Calculated properties

r²SCAN+rVV10 gives GeNbS$_3$ (No. 62) a volume per atom of 22.2 Å^3/atom.

DFT-r2SCAN gives Ca$_2$Pt$_3$GaGe$_4$ (No. 115) a volume per atom of 18.9 Å^3/atom.

r²SCAN+rVV10 predicts that CsTiCl$_5$ (No. 44) has a volume per atom of 36.8 Å^3/atom.

DFT-r2SCAN predicts that Na$_2$TbHoS$_4$ (No. 10) has a volume per atom of 22.6 Å^3/atom.

r²SCAN+rVV10 predicts that CsK$_2$LaBr$_6$ (No. 146) has a volume per atom of 41.5 Å^3/atom.

DFT-r2SCAN predicts that Ag$_3$As$_2$Se$_4$ (No. 15) has a volume per atom of 23.2 Å^3/atom.

In experiments on TiTe2 (P-3m1), the volume is 26.76 Å³/atom (diffraction). r²SCAN+rVV10 predicts that TiTe$_2$ (No. 166) has a volume per atom of 30.4 Å^3/atom.

r²SCAN+rVV10 gives Rb$_2$KCeCl$_8$ (No. 2) a volume per atom of 30.5 Å^3/atom.